| Crystal | Symmetry | System | Theory | Remark | Calculated VBM–CBM gap [eV] | experiment |
|---|---|---|---|---|---|---|
| tetragonal Zr2TiNbN4 (110) | P4mm, no. 99 | film thickness 4.4 Å | HSE | - | 0.0 | - |
| rhombohedral LuH2Br | R-3m, no. 166 | 2D form, 2-layer-thick film | BEEF-vdW | - | 1.9 | - |
| LaRuSn | C2/m | (001) surface, 19.9 Å film | BEEF-vdW | - | 0.0 | - |
| cubic TiCu5 | F-43m, no. 216 | - | HSE | - | 0.0 | - |
| Nb6Mo5Pt | Immm | (001) surface, 6.8 Å film | HSE | - | 0.0 | - |
| Cd2Zn3S4Se | I-4m2 | (100) surface, 7.9 Å film | HSE | - | 2.9 | - |
| hexagonal RuRh3 | P63/mmc, no. 194 | - | HSE | - | 0.0 | - |
| Ca2Pt2Cd | - | thin (010)-oriented layer, ~9 Å thick | HSE | - | 0.0 | - |
| monoclinic TiNbSi4 (001) | C2/m, no. 12 | film thickness 14.3 Å | r²SCAN+D3(BJ) | - | 0.0 | - |
| tetragonal CaYSe2F | P4/nmm, no. 129 | - | HSE | - | 0.5 | - |
| wurtzite gallium phosphide | - | - | B3LYP | - | 2.6 | GaP (wurtzite, P63mc): band gap 2.13 eV (nanostructure, 4 K) |
| orthorhombic Pt5NiGe3 (010) | Amm2, no. 38 | film thickness 17.3 Å | r²SCAN | - | 0.0 | - |
| hexagonal CaO (calcium oxide) | P63/mmc, no. 194 | (0001) face, film thickness 9.5 Å | HISS | - | 4.9 | bulk CaO (NaCl type, Fm-3m): band gap 7.0 eV (approximate value) |
| Ba2ZnSn | Fm-3m | (110) surface, 11.6 Å film | HSE | doubtful: the gap is so narrow that the bands may be crossed or inverted | 0.1 | - |
| monoclinic Sc3PdGe3 (001) | C2/m, no. 12 | film thickness 12.3 Å | HISS | - | 0.0 | - |
| tetragonal MgScZr (100) | P4/nmm, no. 129 | film thickness 8.0 Å | HISS | - | 0.0 | - |